CsBeP (C2/m, no. 12) by r2SCAN => magnetic moment per atom 0.00 μ_B/atom
YBiBr₆ (P312, no. 149) by r2SCAN => crystallographic density D_x 4.27 g/cc, formation energy ΔE_cp relative to the most competing phases 1 meV atom⁻¹, cohesive energy per atom 3.30 eV atom⁻¹
L21 Pd₂HfAl by r2SCAN => crystallographic density D_x 10.67 g/cc, formation energy ΔE_cp relative to the most competing phases -2 meV atom⁻¹, cohesive energy per atom 5.37 eV atom⁻¹, N(E_F) 0.55 per eV per atom
Th3OsIr2Sn3 (P-62m) by PBEsol => magnetic moment per atom 0.00 μ_B/atom
Mo2P3 (P63/mmc) by a learned potential, at 300 K with vibrations, on a structure that the potential relaxed and DFT didn't => finite-temperature volume V at 300 K (MLIP, vibrations included) 15.45 Å³/atom
K4CdP2 (R-3m) by r2SCAN => mean atomic volume 36.1 Å³/atom
CsTlCl₂ (Pm, no. 6) by r2SCAN => hole effective mass in the heaviest direction 1.485 m_e, splitting between the top two valence bands at the VBM 1.21 eV, larger of the average electron and hole effective masses 0.78 m_e, ⟨m*⟩(heavier carrier)/⟨m*⟩(lighter carrier) 1.36
BaCdSe₂ (P3m1, no. 156) by r2SCAN+rVV10 => hole effective mass in the heaviest direction 1.77 m_e, splitting between the top two valence bands at the VBM 0.00 eV, minimum energy separation to the next conduction band for states near the CBM 2.64 eV, minimum VB1–VB2 splitting over states near the VBM 0.00 eV, magnitude of the exchange splitting of the conduction band edge 0.00 eV, abs(E_v↑ − E_v↓) 0.00 eV
half-Heusler LiMgSb by HSE06 => computed minimum direct band gap 2.20 eV
NaCa2Pd2 (Immm) by phonons alone in r2SCAN, at 300 K => r2SCAN electron mean free path at 300 K 24.9 nm
WC-type MoN by PBEsol => bulk resistivity at room temperature 18.1 μΩ·cm
Cs₂InBiH₂ (Imm2, no. 44) by r2SCAN+rVV10 with independent particles and r2SCAN+rVV10's gap, at long wavelengths => independent-particle birefringence Δn in the long-wavelength limit 0.611, independent-particle refractive index in the long-wavelength limit 2.64
BiTaO₄ (C2/c, no. 15) by HSE06 => computed energy gap 4.22 eV; vs lab value: BiTaO4 (P-1): band gap = 2.77 eV (powder, UV-visible diffuse reflectance)
BaLuTe₂ (R3̄m, no. 166) by r2SCAN+rVV10, from the optical spectrum => plasma frequency ω_p of the free electrons 3.97 eV
GeS (Cmc21) by HSE06 => computed energy gap 1.11 eV; vs lab value: GeS (phase not stated): band gap = 1.65 eV (direct)
Sn₂PoTe (P4/mmm, no. 123) by r2SCAN => enthalpy of formation -0.19 eV atom⁻¹
Li₃Ni₅FeO₉ (C2/m, no. 12) by r2SCAN+U => mean atomic volume 8.8 Å³/atom
InGaTe2 (Pm) by HSE06+D3 => magnetic moment per atom 0.00 μ_B/atom
MgTeSe (P2₁3, no. 198) by r2SCAN+rVV10 => enthalpy of formation -0.86 eV atom⁻¹
Li₃MgPb₄ (Im3̄m, no. 229) by isotropic Eliashberg theory in r2SCAN => superconducting critical temperature T_c from the isotropic Eliashberg equations 3.2 K
Cd₂P₂Se₆ (R3̄, no. 148) by r2SCAN+D4 => low-frequency dielectric constant 11.8
Na₂LiAlF₆ (R3, no. 146) by r2SCAN+rVV10 => enthalpy of formation -3.44 eV atom⁻¹
Zr₂Nb₃Se (P4/nmm, no. 129) by isotropic Eliashberg theory in PBEsol => superconducting critical temperature T_c from the isotropic Eliashberg equations 9.5 K
norsethite BaMg(CO₃)₂ (R3̄m, no. 166) by G0W0 from r2SCAN (with r2SCAN's spin-orbit coupling added) => computed smallest direct gap from G0W0 with spin-orbit coupling 7.76 eV, smallest vertical gap minus band gap by single-shot GW including spin-orbit effects 0.11 eV
InTe (R3m, no. 160) by a calculation of effective masses (r2SCAN on HSE06's structure, without spin-orbit coupling) => minimum eigenvalue of the hole effective-mass tensor 0.189 m_e, hole effective mass in the heaviest direction 1.862 m_e, splitting between the top two valence bands at the VBM 0.82 eV, larger of the average electron and hole effective masses 0.47 m_e; vs lab value: InTe (tetragonal, I4/mcm): hole mass = 0.26 m_e
tetragonal rutile SnO₂ by r2SCAN+rVV10 with independent particles and r2SCAN+rVV10's gap, where absorption reaches 1 per μm => E(α = 1 μm⁻¹) 2.62 eV
RuO₄ (I4̄3m, no. 217), spin-restricted by r2SCAN+rVV10 => computed minimum direct band gap 2.36 eV
Mg2BC (P63/mmc) by r2SCAN+rVV10 => C*_ab 8, CIELAB L* 87, a* 7, CIELAB b* -4, plasma energy (minimum over polarisation directions) 7.27 eV, α_sol (flat surface) 20 %
WGeAs (C2/m, no. 12) by r2SCAN+rVV10 => enthalpy of formation -0.03 eV atom⁻¹
TlLaO2 (R-3m) by HSE06 => computed minimum direct band gap 2.84 eV
Bi₂InSe₄I (R3m, no. 160) by r2SCAN => mean atomic volume 32.8 Å³/atom
NaDyTi₂O₆ (R3, no. 146) by r2SCAN => enthalpy of formation -3.31 eV atom⁻¹